Calculated properties

[HSE06] α-NiMoO4 (C2/m): calculated lowest direct bandgap = 4.09 eV, calculated E_g (with SOC) = 4.05 eV; vs measured: smallest direct gap 2.99 eV (single crystal, 295 K, optical absorption), optical gap 2.81 eV (powder, UV-Vis diffuse reflectance)
[r2SCAN+rVV10] Cs₂AuH₂ (P4/mnc): density ρ = 4.20 g/cm³, energy relative to the most stable decomposition products = 55 meV atom⁻¹, cohesive energy per atom = 2.26 eV atom⁻¹, total density of states (TDOS) at E_F = 0.42 per eV per atom
[r2SCAN] La₃Cu₂Sb₄ (103) (I4̄2d): surface formation energy = 0.83 J/m^2
[r2SCAN+D4] Hf₄TiPo₂ (I4/mmm): E_form = -0.29 eV atom⁻¹